Simulation summary

Within r2SCAN+rVV10, tetragonal SnBa<sub>2</sub>SbO<sub>6</sub> in P4/mmm is found to have a bulk modulus of 148 GPa. Within DFT (r2SCAN), La2IrSi3 in P6/mmm is found to have a bulk modulus of 104 GPa. trigonal Ti<sub>2</sub>C in R-3m was studied in DFT (r2SCAN), where its bulk modulus equals 143 GPa. Ru<sub>2</sub>Tl<sub>2</sub>O<sub>7</sub> pyrochlore was studied in DFT (r2SCAN), where its bulk modulus equals 174 GPa. Within DFT (r2SCAN), tetragonal Co<sub>2</sub>KSb<sub>2</sub> in I4/mmm is found to have a bulk modulus of 28 GPa. orthorhombic Hf<sub>12</sub>MgLi<sub>3</sub>N<sub>16</sub> in Immm was studied in DFT (r2SCAN), where its bulk modulus equals 244 GPa. Within DFT (r2SCAN), monoclinic CsAsO<sub>3</sub> in P2<sub>1</sub>/c is found to have a bulk modulus of 23 GPa. Within DFT (r2SCAN), rhombohedral Al<sub>15</sub>ZrTb<sub>4</sub> in R-3m is found to have a bulk modulus of 86 GPa. tetragonal Ga<sub>2</sub>BeGeN<sub>4</sub> in I-4 was studied in r2SCAN+rVV10, where its bulk modulus equals 205 GPa. tetragonal Ni<sub>5</sub>Hf<sub>6</sub>Sb<sub>8</sub> in I-4 was studied in DFT (r2SCAN), where its bulk modulus equals 126 GPa. In experiments on PbO (phase not stated), the bulk modulus is 23.1 GPa. PbO in Ibam was studied in DFT (r2SCAN), where its bulk modulus equals 19 GPa. Within DFT (r2SCAN), Pt2Ga2O7 in C2/m is found to have a bulk modulus of 78 GPa. Within DFT (r2SCAN), tetragonal AlVFe<sub>2</sub> in P4/mmm is found to have a bulk modulus of 191 GPa. tetragonal Mo<sub>3</sub>FeCa<sub>2</sub>O<sub>12</sub> in I4<sub>1</sub>/a was studied in r2SCAN+U, where its bulk modulus equals 93 GPa. Within DFT (r2SCAN), tetragonal Al<sub>3</sub>Os<sub>2</sub> in I4/mmm is found to have a bulk modulus of 220 GPa. Experiment gives GeSe (Pnma) a bulk modulus of 37.9 GPa. Within r2SCAN+rVV10, α-GeSe is found to have a bulk modulus of 29 GPa. BiCu2O4 in I41/a was studied in r2SCAN+U, where its bulk modulus equals 156 GPa. Within DFT (r2SCAN), MgAl2SnP4 in I-4 is found to have a bulk modulus of 76 GPa. monoclinic Ta<sub>3</sub>Y<sub>2</sub>LaO<sub>12</sub> in C2/c was studied in DFT (r2SCAN), where its bulk modulus equals 152 GPa. Within DFT (r2SCAN), tetragonal Zn<sub>3</sub>SiAs<sub>2</sub>Se<sub>2</sub> in P-4m2 is found to have a bulk modulus of 71 GPa. Within DFT (r2SCAN), hexagonal AlTiMg<sub>2</sub>B<sub>8</sub> in P6/mmm is found to have a bulk modulus of 185 GPa. rhombohedral LiK<sub>8</sub>Te in R3m was studied in DFT (r2SCAN), where its bulk modulus equals 5 GPa. Within DFT (r2SCAN), Na3PO4 in Pmn21 is found to have a bulk modulus of 56 GPa. Within DFT (r2SCAN), chalcopyrite CuBTe<sub>2</sub> is found to have a bulk modulus of 76 GPa. Within r2SCAN+rVV10, stannite Cu2CdSnS4 in I-42m is found to have a bulk modulus of 75 GPa. tetragonal NbScN<sub>2</sub> in I4<sub>1</sub>/amd was studied in DFT (r2SCAN), where its bulk modulus equals 273 GPa. Within DFT (r2SCAN), Li2CuTaTe4 in P-42m is found to have a bulk modulus of 12 GPa. orthorhombic AlRb<sub>5</sub>O<sub>4</sub> in Pnma was studied in DFT (r2SCAN), where its bulk modulus equals 30 GPa. Within r2SCAN+rVV10, trigonal Bi<sub>2</sub>Te in P-3m1 is found to have a bulk modulus of 54 GPa. monoclinic Ta<sub>2</sub>AlGaNa<sub>4</sub>O<sub>10</sub> in Cc was studied in DFT (r2SCAN), where its bulk modulus equals 117 GPa. Within r2SCAN+D4, rhombohedral Nb<sub>2</sub>Ta<sub>2</sub>C<sub>3</sub>S<sub>2</sub> in R3m is found to have a bulk modulus of 103 GPa. rhombohedral InCdSbTe in R3m was studied in r2SCAN+rVV10, where its bulk modulus equals 44 GPa.